r²SCAN run on rhombohedral Ag3AuSe2 [R32, no. 155] finished: volume = 26 Å³ per atom [measured: Ag3AuSe2 (I4132): volume = 20.52 Å³/atom (diffraction)]
LDA run on monoclinic Sn2TaSe4Te2 [C2/m, no. 12], under biaxial strain of -1% in the (001) plane finished: volume = 25 Å³ per atom
LDA run on tetragonal Nb2CuGe [P4/mmm, no. 123] finished: volume = 15 Å³ per atom
PET-OMat-S (machine-learned potential) run on cubic TaFeAuAl [F-43m, no. 216] (remark: not the ground state) finished: volume = 16 Å³ per atom
HSE06 run on NiAs-type SnCu finished: volume = 19 Å³ per atom [measured: volume = 19.33 Å³/atom (diffraction)]
PBEsol run on orthorhombic Mo2PtCu [Pmm2, no. 25] finished: volume = 14 Å³ per atom
PET-MAD-S 1.6 (machine-learned potential) run on monoclinic Sn2GeSiO8 [C2/m, no. 12] finished: volume = 10 Å³ per atom
r²SCAN run on KGeH3 [P21/m] finished: volume = 17 Å³ per atom